Simulation summary

Al6AsSb5 (P3m1, trigonal) by hybrid DFT (HSE06) => theoretical Eg^dir 1.105 eV, hole effective mass (harmonic mean over directions) 0.223 m_e
Al2In2N7Sc3 (R-3m, rhombohedral), +2% biaxial strain in the (0001) plane by hybrid DFT (HSE06) => theoretical Eg^dir 2.427 eV, strain-induced change in total energy 13.60 meV/atom, avg. in-plane stress (+ = tension) 9.796 GPa
PtS4Se2Sn2 (C2/m, monoclinic), +0.5% biaxial strain in the (100) plane by HSE06+D3(BJ) => theoretical Eg^dir 1.914 eV
vacancy-ordered double perovskite Rb2SnCl6 (Fm-3m), -2% uniaxial strain along [001] by hybrid DFT (HSE06) => theoretical Eg^dir 3.847 eV [measured: unstrained Rb2SnCl6 (Fm-3m): optical gap = 4.42 eV (powder, diffuse reflectance)]